DFT results

We ran r²SCAN on CsI (space group No. 221) (in the TlI lattice) and found that its Hill-averaged shear modulus GH is 17.78 GPa, its Hill-averaged Young's modulus is 46.11 GPa, its single-crystal elastic constant C11 is 52.18 GPa, its single-crystal elastic constant C12 is 30.63 GPa and its single-crystal elastic constant C44 is 24.87 GPa. In the lab, unstrained CsI (CsCl type, Pm-3m) shows a shear modulus of 7.24 GPa (298 K, Hill average of measured single-crystal constants, ultrasonic pulse). In the lab, unstrained CsI (cubic, Pm-3m) shows a Young's modulus of 18 GPa (polycrystal, 293 K). When ordered Sn₀.₂₅Si₀.₇₅O₂ (space group No. 71) is calculated with HSE, the calculated energy gap is 5.21 eV. When Bi2InGaO6 (space group P-6m2) (at 4.5 GPa) is calculated with PET-OMat-S (machine-learned potential), the volume per atom is 14.4 Å^3/atom. We ran r2SCAN+D3(BJ) on ClH (space group No. 107) (remark: doubtful) and found that its volume per atom is 19.1 Å^3/atom. In the lab, ClH (Cmc21) shows a volume of 19.77 Å³/atom (diffraction). We ran HSE06@PBE on Al₂Ga₂O₈Sn (space group No. 12) (+2% equibiaxial strain in (001)) and found that its calculated minimum direct band gap is 4.425 eV. We ran GGA-PBEsol on YTaO4 (space group P21) (-2% biaxial strain in the (001) plane) (remark: doubtful) and found that its strain energy per atom is 11.09 meV atom⁻¹. When AsBiK₄Zn (space group No. 160) is calculated with GGA-PBE, the density ρ is 2.869 g/cm3, the nearest-neighbor distance averaged over all atoms is 3.051 Å, the unit-cell edge length a is 5.973 Å, the unit cell dimension c is 28.41 Å and the average distance from the Bi site to the atoms in its nearest-neighbour shell is 2.594 Å. We ran MACE-MPA-0 (machine-learned potential) on MnAl2B6 (space group R-3m) (remark: without LO-TO splitting) and found that its maximum zone-center phonon frequency (no LO-TO splitting) is 775 1/cm. When fluorite H₂Hf is calculated with rSCAN, the D(E) averaged from about 0.2 eV below to about 0.2 eV above EF is 0.392 states/eV per atom and the mean magnitude of the group velocity on the Fermi surface is 2.917 10⁵ m/s. When CoCuMn₂Sb₂ (space group No. 115) (+1.5% equibiaxial strain in (100)) is calculated with GGA-PBEsol, the volume per atom is 17.0 Å^3/atom. When GaAl5As6 (space group Pmm2) (+2% uniaxial strain along [010]) is calculated with GGA-PBEsol, the volume per atom is 23.1 Å^3/atom. When AgAl₅AuCu₃ (space group No. 8) (-1% equibiaxial strain in (100)) is calculated with GGA-PBE, the volume per atom is 15.4 Å^3/atom. When CaP₂Zn₂ (space group No. 164) (-3% equibiaxial strain in (101̄0)) is calculated with GGA-PBEsol, the unit cell dimension c is 6.533 Å, the density ρ is 4.366 g/cm3, the nearest-neighbor distance averaged over all atoms is 2.469 Å, the shortest bond length from P to its first coordination sphere is 2.379 Å, the longest P bond length in the first coordination shell is 2.456 Å and the lattice strain Δd/d0 of the (101̄0) planes is 1.565 %. In the lab, unstrained CaP2Zn2 (trigonal P-3m1 Zintl phase) shows a = 4.038, c = 6.836 Å (powder X-ray diffraction refinement). We ran LDA on Al₂GaN₄Sc (space group No. 6) (remark: doubtful: it includes the strain energy of another functional's geometry) and found that its enthalpy of formation is -1.67 eV per atom. When PtSi₂Zr (space group No. 26) (+1% strain applied along the [010] axis) is calculated with PET-OMAD-S (machine-learned potential), the strain energy per atom is 0.930 meV atom⁻¹ and the stress along the uniaxial loading direction (positive for tension) is 1.856 GPa. When IMnSbSe₂ (space group No. 12) (FM spin arrangement) is calculated with GGA-PBE, the unit-cell edge length a is 13.50 Å, the unit cell dimension b is 4.061 Å, the unit cell dimension c is 10.22 Å, the density ρ is 5.476 g/cm3, the nearest-neighbor distance averaged over all atoms is 2.701 Å and the β (conventional cell) is 91.88 °. Experiment gives IMnSbSe2 (C2/m) a = 13.319, b = 4.036, c = 10.105 Å (153 K, X-ray diffraction, on the paper's own axes). We ran LDA on CuScSe₄Zn₂ (space group No. 121) and found that its average electron effective mass is 0.61 m_e. When AgGaOSe (space group No. 160) is calculated with MACE-MPA-0 (machine-learned potential) (remark: without LO-TO splitting), the maximum zone-center phonon frequency (no LO-TO splitting) is 325 1/cm. When AlGa₂In₂N₆Sc (space group No. 8) (+0.5% strain applied along the [001] axis) is calculated with MACE-MPA-0 (machine-learned potential), the volume per atom is 13.3 Å^3/atom. We ran PET-OMAD-S (machine-learned potential) on Al₄NP₂Sb (space group No. 115) and found that its minimum optical phonon frequency ω_min at the Γ point (imaginary modes negative) is 67.20 1/cm. We ran PBE+U on Mn₃Na₂O₈W (space group No. 15) and found that its magnetic moment is 0.93 μ_B/atom. We ran GGA-PBE on Co₁₂P₇Ti₂ (space group No. 174) and found that its magnetic moment is 0.27 μ_B/atom. We ran PET-OMat-S (machine-learned potential) on CsCl-type MnNi and found that its bulk modulus is 162 GPa. We ran GGA-PBEsol on MnZnSe2 (space group C2/m) (+1% biaxial strain in the (001) plane) and found that its longest Zn bond length in the first coordination shell is 2.660 Å and its lattice strain Δd/d0 of the (001) planes is -0.984 %.